[revTPSS] USi3 (uranium trisilicide) (space group Pm-3m, No. 221): magnetic moment = 0.00 μB per atom
[vdW-DF3-opt2] SmRh2 (space group Fd-3m) (remark: 4f moments left out): magnetic moment = 0.00 μB per atom; vs measured: saturation moment per atom = 0.177 μB (cubic Laves)
[r²SCAN0] brown phase BaCuNd2O5 (remark: 4f moments left out): magnetic moment = 0.11 μB per atom
[GGA-PBEsol] K3GdF6 (space group P21/c): magnetic moment = 0.70 μB per atom
[BLYP] perovskite potassium copper trifluoride (space group I4/mcm, No. 140) (remark: in its own antiferromagnetic order): magnetic moment = 0.00 μB per atom
[r²SCAN+rVV10] AgGeYb (space group P-62m, No. 189): magnetic moment = 0.15 μB per atom
[r²SCAN+D3] MnSn2 (manganese distannide) (space group I4/mcm, No. 140) (remark: in its own antiferromagnetic order): magnetic moment = 0.00 μB per atom
[r²SCANh] EuSe2 (europium diselenide) (space group I4/mcm, No. 140) (remark: in its own antiferromagnetic order): magnetic moment = 0.00 μB per atom; vs measured: saturation moment per atom = 2.333 μB (tetragonal, single crystal, in a saturating field, 2 K, isothermal magnetisation)
[LAK] NaO3Os (space group Pnma, No. 62) (remark: in its own antiferromagnetic order): magnetic moment = 0.00 μB per atom
[GGA-PBE] monoclinic CuF2 (space group P21/c) (remark: in its own antiferromagnetic order): magnetic moment = 0.00 μB per atom
[PBE+D3] spinel zinc chromite (remark: in its own antiferromagnetic order): magnetic moment = 0.00 μB per atom
[r²SCAN+D4] D022 vanadium trialuminide: magnetic moment = 0.00 μB per atom
[r²SCANh] cubic GaSe8V4: magnetic moment = 0.54 μB per atom; vs measured: GaSe8V4 (rhombohedral lacunar spinel, R3m): saturation moment per atom = 0.06462 μB (single crystal, in a saturating field, SQUID magnetometry)
[OFR2] C15 Cr2Zr: magnetic moment = 0.00 μB per atom
[PBE0] Ni2SiO4 (space group Fd-3m) (remark: in its own antiferromagnetic order): magnetic moment = 0.00 μB per atom
[r²SCAN+rVV10] KEuSiS4 (space group P21): magnetic moment = 0.86 μB per atom
[revPBE] spinel MnO4V2: magnetic moment = 0.14 μB per atom; vs measured: saturation moment per atom = 0.293 μB (spinel, 4 K)
[MS2] B2 CoHf (space group Pm-3m, No. 221): magnetic moment = 0.50 μB per atom
[r²SCAN] Y-211 (Y211) (remark: in its own antiferromagnetic order): magnetic moment = 0.00 μB per atom
[BEEF-vdW] BFeO4Pb (space group Pnma, No. 62) (remark: in its own antiferromagnetic order): magnetic moment = 0.00 μB per atom
[GGA-PBEsol] Rb2CuCl4 (rubidium tetrachlorocuprate) (space group Cmce, No. 64) (remark: in its own antiferromagnetic order): magnetic moment = 0.00 μB per atom
[optB86b-vdW] AlCTi2 MAX phase: magnetic moment = 0.00 μB per atom
[BEEF-vdW] tetragonal trinickel phosphide: magnetic moment = 0.00 μB per atom
[vdW-DF3-opt2] YbVO4 (ytterbium orthovanadate) (space group I41/amd, No. 141): magnetic moment = 0.17 μB per atom